Ti3Co2NiSi3 (Amm2), (110) surface, 7.0 Å film / DFT-PBE / N(E) within ~0.2 eV of EF 0.875 states/eV per atom
β-GaAlO3 (No. 12), O-site N (N_O) (next to 3 Al and 1 Ga), 8.33% N / DFT-PBE / total magnetic moment per cell 1 μB / maximum site-projected spin moment 0.455 μB
TiMoSi (No. 46), Si-site Ge (Ge_Si), 1 in 8 / DFT-r2SCAN / substitution energy 0.73 eV
ordered Si0.5Ge0.5 (No. 51) / DFT-PBEsol / volume per atom 21.4 Å³ per atom
ordered ZnS0.5Se0.5 (11-20) surface (No. 160), 7.9 Å film / rev-vdW-DF2 / EA 4.07 eV
Ru3NiPt2Al6 (010) surface (No. 65), 12.8 Å film / DFT-r2SCAN / average nearest-neighbor distance 2.532 Å / film thickness (nucleus to nucleus) 10.65 Å / shortest interatomic distance d_min 2.502 Å
carbon (C), substitutional P atom (P_C) in a sheet, 1 in 32 / DFT-HSE06 / EA 3.99 eV
Zr2SSe2Te (No. 6), two-dimensional structure, 2 layers / DFT (LDA) / calculated energy band gap 0.00 eV
MgCd3Pb2O8 (R-3m) / DFT (LDA) / E_form -1.46 eV/atom
LuScGe2O7 (C2) / DFT-PBEsol (remark: doubtful) / directionally averaged hole effective mass (harmonic mean) 2.453 m0
pyrite-type silicon diphosphide (No. 205) / DFT (LDA) / N(E) within ~0.4 eV of EF 0.134 states/eV per atom
ordered NaCl0.8Br0.2 (No. 166), neutral H interstitial (H_i), 30-atom cell, from the pure elements / DFT-PBEsol / formation energy 2.34 eV
AgSn2 (111) surface (No. 225), 7.9 Å film / DFT-PBE / average nearest-neighbor distance 2.888 Å / film thickness (nucleus to nucleus) 5.726 Å / shortest interatomic distance d_min 2.851 Å
Ni3Ga4 (C2/m), (001) surface, 13.7 Å film / DFT-PBE / calculated energy band gap 0.00 eV
AgGaOS (No. 25), S-site Cl (Cl_S), 12.5% Cl / PBE+D3(BJ) / N(E) within ~0.4 eV of EF 0.081 states/eV per atom
Heusler VMn2Al (110) surface (No. 225), 4.1 Å film / DFT-r2SCAN (remark: doubtful: it includes the strain energy of another functional's geometry) / surface energy γ 2.03 J/m²
LiAg2Cd (Fm-3m), (110) surface, 9.1 Å film / DFT-PBEsol (remark: doubtful) / N(E) within ~0.2 eV of EF 0.412 states/eV per atom
CdSiNSb (P3m1) / DFT-r2SCAN / length of lattice vector a 3.881 Å / c lattice constant 6.508 Å / volumetric mass density 5.404 g cm⁻³ / average nearest-neighbor distance 2.075 Å / shortest interatomic distance d_min 1.694 Å
YAl2Si2 (11-20) surface (No. 164), 10.4 Å film / r²SCAN+SOC / DOS at the Fermi level 0.282 states/eV per atom
Pt4S4TeSe3, sheet / DFT-PBEsol (remark: doubtful) / EA 4.95 eV
orthorhombic copper(II) sulfide / DFT-PBE / length of lattice vector a 3.783 Å / unit cell dimension b 6.642 Å / c lattice constant 16.43 Å / volumetric mass density 4.613 g cm⁻³ / average nearest-neighbor distance 2.202 Å / shortest interatomic distance d_min 2.111 Å [measured: a = 3.763, b = 6.568, c = 16.225 Å (8 K, diffraction, on the paper's own axes); CuS (hexagonal, P63/mmc): density 4.6 g/cm³ (298 K)]
ordered Mg0.5Cd0.5S (No. 166), neutral Mg-site vacancy (V_Mg), 28-atom cell / DFT-r2SCAN / mean outward relaxation of the nearest neighbours around the defect 0.143 Å / maximum host-atom displacement 0.147 Å
In3Al3As5Sb (No. 8), neutral As-site vacancy (V_As) (next to 2 Al and 2 In), 36-atom cell / HSEsol (remark: doubtful) / total magnetic moment per cell 1 μB
NiCu2 (Fm-3m), (110) surface, 9.4 Å film / r²SCAN+rVV10 / surface energy γ 1.73 J/m²